At the DFT-PBEsol level, CaIrRuSi₂ (calcium iridium ruthenium silicide) (I4̄m2, No. 119) (remark: without LO-TO splitting) shows a top optical phonon of 410 cm-1. At the DFT (r2SCAN) level, NiTeSe (P3m1, No. 156) shows a resistivity times mean free path, ρλ (in the basal plane) of 17.05 10⁻¹⁶ Ω m² and a resistivity times mean free path, ρλ (along c) of 16.55 10⁻¹⁶ Ω m². According to r2SCAN+rVV10, Ni₂As (nickel arsenide) (P4/nmm, No. 129) has a volume of 12 Å³/atom. According to DFT-PBEsol, Hg₄Cd₃Se₂Te₅ (R3m, No. 160) has a calculated band gap of 0.0 eV. At the DFT-PBEsol level, Cs2CdZn2O4 (C2/m) shows a volume of 17 Å³/atom. According to SevenNet-l3i5 (machine-learned potential), Pd4Ag (C2/m) has a volume of 16 Å³/atom. At the hybrid DFT (HSE06) level, YAl (Cmcm) (remark: doubtful: it relaxed to a cell whose proportions differ from the given one's by over 8%) shows a lowest optical phonon at the zone centre (negative if imaginary) of 125.5 cm⁻¹. According to HSE06+D3(BJ), Sn₃SeS₅ (R3, No. 146) has a calculated smallest direct gap of 2.222 eV. According to r2SCAN+D3(BJ)-ATM, RbCa2TaO5 (Immm) has a static permittivity of 21. According to hybrid DFT (HSE06), intermetallic Pd₃CuAu₂In₆ (R3̄, No. 148) has a volume of 21 Å³/atom. At the DFT (r2SCAN) level, V3SnC2 (P63/mmc) (on the lattice of V3AlC2) shows a density of states within about 0.4 eV of the Fermi level of 0.680 states/eV per atom. At the hybrid DFT (HSE06) level, ZrTa2C (P63/mmc) shows a volume of 16 Å³/atom. According to hybrid DFT (HSE06), Ti2Cr2CN (Imma) has a longitudinal speed of sound in a polycrystal of 9.284 km/s, a transverse speed of sound in a polycrystal of 5.473 km/s and an elastic Debye temperature of 828.6 K. At the TM level, η-AuSn₄ (Ccce, No. 68) shows a density of states within about 0.2 eV of the Fermi level of 0.440 states/eV per atom. At the DFT (r2SCAN) level, LiC₂O₂ (C2/m, No. 12) (under biaxial strain of +2% in the (010) plane) (remark: without LO-TO splitting) shows a top optical phonon of 1838 cm-1. At the DFT-PBEsol level, Cu2Sc2STe3 (C2) (+1.5% biaxial strain in the (100) plane, other dimensions held) shows an energy relative to the unstrained cell of 3.957 meV/atom and a mean in-plane stress, positive in tension of 1.833 GPa. At the mBEEF level, intermetallic MgPt₂Ni (Cmmm, No. 65) (+6.75% shear deformation between [010] and [100]) shows a net moment of 0.3 μB/atom. At the PET-OMAD-S (machine-learned potential) level, In₅PAsSb₃ (Imm2, No. 44) shows a shear modulus (Hill average) of 20.76 GPa, a Young's modulus (Hill average) of 54.37 GPa, a Poisson's ratio (Hill average) of 0.309, a Vickers hardness (empirical estimate) of 3.135 GPa, a longitudinal speed of sound in a polycrystal of 3.683 km/s and a transverse speed of sound in a polycrystal of 1.935 km/s. According to PET-OMat-S+D3(BJ) (machine-learned potential), CsKMg₂SbAs (Imm2, No. 44) has a bulk modulus of 23 GPa. At the DFT (LDA) level, TaReMoP₃ (tantalum rhenium molybdenum phosphide) (Cm, No. 8) shows a density of states within about 0.2 eV of the Fermi level of 0.425 states/eV per atom. According to DFT-PBEsol, Ta3Ir6Cu2Au (Immm) has an energy of formation of -0.4 eV/atom. At the DFT-PBEsol level, TiCu2Al (Fm-3m) shows a volume of 13 Å³/atom. Experimentally, it has a volume of 13.66 Å³/atom (diffraction). At the DFT-PBEsol level, LuTaN₂ (lutetium tantalum nitride) (P6₃/mmc, No. 194) (remark: without LO-TO splitting) shows a top optical phonon of 668 cm-1. According to DFT-PBEsol, pyrite PtN₂ (under biaxial strain of +0.8% in the (001) plane) has a calculated smallest direct gap of 1.636 eV. At the DFT (r2SCAN) level, intermetallic PtPb₂ (Fm3̄m, No. 225) shows a volume of 26 Å³/atom. At the PET-MAD-S 1.6 (machine-learned potential) level, V₃InC₂ (vanadium indium carbide) (P6₃/mmc, No. 194) shows a shear modulus (Hill average) of 119.7 GPa, a Young's modulus (Hill average) of 289.0 GPa, an elastic constant C11 of 341.7 GPa, an elastic constant C12 of 92.01 GPa, an elastic constant C13 of 79.30 GPa and an elastic constant C33 of 300.4 GPa. According to vdW-DF-cx, TiMo3CN (Imm2) has a density of states within about 0.2 eV of the Fermi level of 0.499 states/eV per atom. At the PET-OMAD-S (machine-learned potential) level, BeCd3Se4 (I-42m) shows a shear modulus (Hill average) of 21.47 GPa, a Young's modulus (Hill average) of 57.20 GPa, an elastic constant C11 of 75.24 GPa, an elastic constant C12 of 47.32 GPa, an elastic constant C13 of 47.80 GPa and an elastic constant C33 of 73.87 GPa. At the r2SCAN+rVV10 level, SnHfSi₂O₈ (C2/m, No. 12) shows a mean electron mass of 0.43 m_e. At the optB88-vdW level, intermetallic Cu₄Sn (I4/m, No. 87) (under biaxial strain of +0.8% in the (001) plane) shows a volume of 14 Å³/atom. At the DFT (r2SCAN) level, Ga₄AsSb₃ (P3m1, No. 156) (remark: without LO-TO splitting) shows a top optical phonon of 250 cm-1. According to vdW-DF-cx, intermetallic YPdSn (P6̄2m, No. 189) has an energy of formation of -1.0 eV/atom.